Benchmark for C5H8N4O2 (Pca21)

### Volume
| source | value | notes |
|---|---|---|
| expt. | 9.38 Å³/atom | 100 K, diffraction |
| r²SCAN+rVV10 | 8.89 Å³/atom | calculated |